Compound & Space group & Case & Functional & Remark & Result & expt. \\
\hline
SrCaTe4 & #125 & - & HSE06 & - & computed band gap 0.79 eV & - \\
YRh2Sn & P63/mmc & (10-10) surface, 11.5 Å film & r2SCAN & - & density of states within about 0.2 eV of the Fermi level 0.644 states/eV per atom & - \\
HfFePdAl & #119 & point defect Pb_Al, 1 out of 8 & PBEsol & - & lattice constant a 4.388 Å; lattice constant c 6.248 Å; mean distance from the doped site to its 8 nearest neighbours 2.774 Å; change in volume per atom 2.018 % & - \\
Sr3CaFe4O12 & #38 & - & HSE12 & - & density of states within about 0.4 eV of the Fermi level 0.066 states/eV per atom; spin polarisation near the Fermi level 99.93 %; largest spin moment on one atom 3.724 μB & - \\
Ti2NiP & #11 & - & PBEsol & - & computed band gap 0.00 eV & - \\
MgAg8Sn2 & #2 & point defect V_Ag⁰ (site 1 of 4), simulation box of 33 atoms & PBEsol & - & density of states within about 0.4 eV of the Fermi level 0.287 states/eV per atom & - \\
TaMoRhCo & Fmmm & - & HSE06 & - & density of states within about 0.4 eV of the Fermi level 0.623 states/eV per atom; shear modulus (Hill average) 94.19 GPa; Young's modulus (Hill average) 253.2 GPa; highest zone-centre vibration of the computed cell 268.8 cm⁻¹; Poisson's ratio (Hill average) 0.344; longitudinal speed of sound in a polycrystal 5.524 km/s & - \\
SrW4O12 & Im-3m & neutral O vacancy, 34-atom cell, from the pure elements & HSE06 & doubtful: it includes the strain energy of another functional's geometry & defect formation energy 5.82 eV & - \\
Ca2Ir2GeSi & #99 & point defect Ir_Ge⁰, simulation box of 24 atoms & OFR2 & - & density of states within about 0.4 eV of the Fermi level 0.457 states/eV per atom & - \\
NiAuSn2 & #59 & - & r2SCAN+rVV10 & - & volume 19.7 Å³ per atom & - \\
TiNiP & #62 & point defect Al_Ni, 1 out of 8 & r2SCAN & - & lattice constant a 6.050 Å; lattice constant b 3.532 Å; lattice constant c 7.021 Å; mean distance from the doped site to its 4 nearest neighbours 2.377 Å; change in volume per atom 1.571 % & - \\
MgCd3S3Se & #8 & - & MS1 & doubtful: it includes the strain energy of another functional's geometry & energy of formation -0.85 eV per atom & - \\
TaMo3 & #225 & (110) face, thickness t = 8.9 Å & r2SCAN & - & mean distance to the nearest neighbour 2.676 Å; distance between the film's outermost nuclei 6.686 Å; shortest distance between two atoms 2.640 Å & - \\
Y2Pd4Sn & #166 & (10-11) face, thickness t = 7.7 Å & TM & - & work function 3.30 eV & - \\
ScTa2VRu4 & #123 & - & rMS-RPBEl & - & density of states within about 0.4 eV of the Fermi level 0.483 states/eV per atom; spin polarisation near the Fermi level 41.98 %; largest spin moment on one atom 1.557 μB & - \\
TiAl3 & #139 & point defect Cd_Ti (site 2 of 2), doped with 25% cadmium & OFR2 & - & density of states within about 0.4 eV of the Fermi level 0.465 states/eV per atom & - \\
MgZn3Se3Te & #156 & - & r2SCAN & - & energy of formation -0.90 eV per atom & - \\
YCoBN & #129 & point defect V_Y⁰, simulation box of 32 atoms & PBEsol & - & density of states within about 0.4 eV of the Fermi level 0.490 states/eV per atom & - \\
TiMn2Sb & #225 & - & r2SCAN & doubtful & density of states within about 0.4 eV of the Fermi level 0.382 states/eV per atom; spin polarisation near the Fermi level -34.52 %; largest spin moment on one atom 3.458 μB & - \\
Cu4As & #87 & (100) face, thickness t = 8.7 Å & r2SCAN & - & work function 4.38 eV & - \\
Cu2GeS3 & #44 & - & HSE06 & doubtful & computed band gap 0.65 eV & Cu2GeS3 (Cc): band gap = 1.59 eV (exciton photoluminescence) \\
InGa3Sb4 & Pm & Si substituting for Ga (site 2 of 3), 1 in 12 & HSE06 & - & computed gap between filled and empty levels 0.000 eV & - \\
Be2SeTe & I-42d & - & vdW-DF-cx & doubtful: it includes the strain energy of another functional's geometry & energy of formation -0.60 eV per atom & - \\
Ag4Al3 & - & (100) slab, thickness ≈ 11 Å, indexed as {211} in the underlying cubic cell, Hg substituted for the outermost Ag & N12 & doubtful & density of states within about 0.2 eV of the Fermi level 0.285 states/eV per atom & - \\
BaCa2Au2 & #36 & point defect V_Au⁰ (7-fold site), 30-atom cell, μi = μi(pure element) & BEEF-vdW & doubtful: it includes the strain energy of another functional's geometry & defect formation energy 1.71 eV & - \\
Y3PdAg2 & #123 & - & HSEsol & - & computed band gap 0.00 eV & - \\
L11 AuCu & - & point defect Cd_Au, 1 out of 16 & optPBE-vdW & - & density of states within about 0.4 eV of the Fermi level 0.310 states/eV per atom & - \\
Zr3GeSi & C2/m & neutral Zr vacancy (next to 2 Ge and 4 Si), 30-atom cell, from the pure elements & HSE06 & doubtful: it includes the strain energy of another functional's geometry & defect formation energy 4.30 eV & - \\
V7Si & #139 & - & LDA & - & density of states within about 0.2 eV of the Fermi level 1.392 states/eV per atom & - \\
Si2GeN4 & #11 & (010) face, thickness t = 4.4 Å & PBEsol & - & surface energy 2.75 J/m² & - \\
Pd5AgSi & #123 & point defect Cd_Ag, 1 out of 4 & r2SCAN+SOC & - & density of states within about 0.4 eV of the Fermi level 0.455 states/eV per atom & - \\
Ti3Ru2 & #123 & (101) face, thickness t = 11.9 Å & HSEsol & - & computed band gap 0.00 eV & - \\